Calculated properties

rhombohedral VTaO4 [R-3m] | DFT-PBE | lattice parameter along the a axis: 3.552 Å | c-axis length: 16.44 Å | ρ_calc: 8.204 g/cm³ | avg. NN distance r_NN: 2.079 Å
Cd2PCl, two-dimensional structure | DFT-PBE | lattice parameter along the a axis: 4.352 Å | avg. NN distance r_NN: 2.566 Å | vertical height h between the lowest and highest atoms: 3.810 Å | min. Cl–1NN distance: 2.781 Å | longest Cl bond length in the first coordination shell: 2.781 Å
ε-indium monoselenide [P-6m2], -2% equibiaxial strain in (0001) | PBE+D3(BJ) | lattice parameter along the a axis: 3.944 Å | c-axis length: 16.80 Å | ρ_calc: 5.688 g/cm³ | avg. NN distance r_NN: 2.637 Å | min. In–1NN distance: 2.637 Å | longest In bond length in the first coordination shell: 2.777 Å [lab value: unstrained InSe (P-6m2): a = 4.005, c = 16.64 Å (X-ray diffraction); unstrained InSe (phase not stated): density 5.55 g/cm³]
monoclinic GaAlSb2 [Cm], +3.6% [100] uniaxial strain | DFT-PBEsol | lattice parameter along the a axis: 14.92 Å | lattice constant b: 4.327 Å | c-axis length: 14.92 Å | ρ_calc: 4.779 g/cm³ | avg. NN distance r_NN: 2.664 Å | min. Ga–1NN distance: 2.657 Å
monoclinic Ta7WC6Si2 [Cm], -1.6% [001] uniaxial strain | DFT-PBE | lattice parameter along the a axis: 9.801 Å | lattice constant b: 4.462 Å | c-axis length: 10.19 Å | ρ_calc: 12.91 g/cm³ | avg. NN distance r_NN: 2.144 Å | min. Si–1NN distance: 2.114 Å
rhombohedral ScInGaAlO6 [R3], +1.5% equibiaxial strain in (0001) | DFT-PBEsol | lattice parameter along the a axis: 5.246 Å | c-axis length: 13.58 Å | ρ_calc: 5.426 g/cm³ | avg. NN distance r_NN: 1.979 Å | min. In–1NN distance: 2.097 Å | longest In bond length in the first coordination shell: 2.308 Å
monoclinic RuCoSn2 [P2_1], +1% equibiaxial strain in (010) | DFT-PBE | lattice parameter along the a axis: 5.172 Å | lattice constant b: 5.101 Å | c-axis length: 5.196 Å | ρ_calc: 9.628 g/cm³ | avg. NN distance r_NN: 2.648 Å | min. Ru–1NN distance: 2.664 Å
InGaAl2P4 [P3m1], +3% biaxial strain in the (0001) plane | DFT-PBEsol | lattice parameter along the a axis: 4.039 Å | c-axis length: 12.75 Å | ρ_calc: 3.340 g/cm³ | avg. NN distance r_NN: 2.401 Å | min. Al–1NN distance: 2.368 Å | longest Al bond length in the first coordination shell: 2.439 Å